DFT results

When IrBa8O2 (space group C2/m, #12) is calculated with r2SCAN+rVV10, the density of states at the Fermi energy including spin-orbit interaction is 0.52 per eV per atom.

We ran DFT (r2SCAN) on Ca2MgIr3 (space group P63/mmc) and found that its d ln M/d ln V is 6.22 and its hydrostatic bulk modulus is 123 GPa.

When AlCuMg14 (space group P-6m2, #187) is calculated with DFT (r2SCAN), the N_3d(E_F) of Cu in states/(eV·Cu atom) is 0.055 and the N_3p(E_F) of Al in states/(eV·Al atom) is 0.41.

When In5Pt2Ti4 (space group P2/m, #10) is calculated with DFT (r2SCAN), the enthalpy of formation is -0.50 eV atom⁻¹.

We ran DFT (r2SCAN) on Mn2As (space group Pm, #6) and found that its second-order elastic constant C44 is 30.7 GPa, its second-order elastic constant C55 is 42.4 GPa, its second-order elastic constant C66 is 45.1 GPa, its second-order elastic constant C15 is -3.9 GPa, its second-order elastic constant C25 is -1.7 GPa and its second-order elastic constant C35 is -1.9 GPa.

We ran r2SCAN+rVV10 on (PCl4)(Cl3) (space group P-421m) and found that its electron DOS mass m_de is 2.5 m_0, its N_c at 300 K is 9.9e+19 cm⁻³, its splitting between the lowest and second-lowest conduction bands is 0.12 eV, its hole effective mass m_h* is 23 m_0, its m*_DOS,h is 20 m_0 and its effective density of states for holes at T = 300 K is 2.2e+21 cm⁻³.

When FeZr3 (space group Immm, #71) is calculated with DFT (r2SCAN), the volume per atom is 20.0 A^3/atom. Experiment gives FeZr3 (Cmcm) a volume of 20.09 Å³/atom (diffraction).

When Cr2Ag2O7 (space group P-1, #2) is calculated with r2SCAN with spin–orbit coupling, the SOC-induced valence-band spin splitting is 0.00 meV, the linear spin-splitting coefficient for holes is 0.00 eV Å, the conduction-electron spin splitting is 0.00 meV and the conduction band spin splitting parameter α_c is 0.00 eV Å.

When HfCeLi2Se4 (space group P2/m, #10) is calculated with DFT (r2SCAN), the volume per atom is 22.5 A^3/atom.

We ran DFT (r2SCAN) on ScCuOS (space group R-3m, #166) and found that its average electron effective mass is 1.40 m_0.

When CaRb2GeBr6 (space group Fm-3m, #225) is calculated with hybrid DFT (HSE06), the calculated direct band gap is 4.05 eV and the calculated E_g^SOC is 4.01 eV.

We ran DFT (r2SCAN) on Ag4SF2 (space group P21/m) and found that its CIE L* is 56, its CIE a* is 2, its CIE b* is -4 and its CIELAB chroma is 5.

When SnCo3La3 (space group P63/m, #176) is calculated with DFT (r2SCAN), the average atomic basin volume of lanthanum from Bader analysis is 27.1 Å3, the average atomic basin volume of cobalt from Bader analysis is 16.2 Å3 and the average atomic basin volume of tin from Bader analysis is 44.2 Å3.

We ran DFT (r2SCAN) on TaLuB4 (space group Immm, #71) and found that its first-neighbor distance r(B–B) is 1.79 Å, its nearest-neighbour bond length d(Lu–B) is 2.50 Å and its nearest-neighbour bond length d(Ta–B) is 2.50 Å.

When Bi4Pd5 (space group I4/m, #87) is calculated with DFT (r2SCAN), the plasma frequency ω_p is 3.73 eV, the rms electron group velocity at E_F is 4.85 ×10⁵ m/s, the bulk resistivity × electron mean free path is 19.3 ×10⁻¹⁶ Ω m², the min. plasma freq. is 3.50 eV, the max. plasma freq. is 4.14 eV and the electrical resistivity times electron mean free path (ρ·λ) for transport along the best axis is 16.4 ×10⁻¹⁶ Ω m².

When Pd8Sb (space group I4/mmm) is calculated with DFT (r2SCAN), the reflectance at 450 nm is 59 %, the reflectance at 550 nm is 65 %, the reflectance at 633 nm is 68 % and the reflectance at 650 nm is 68 %.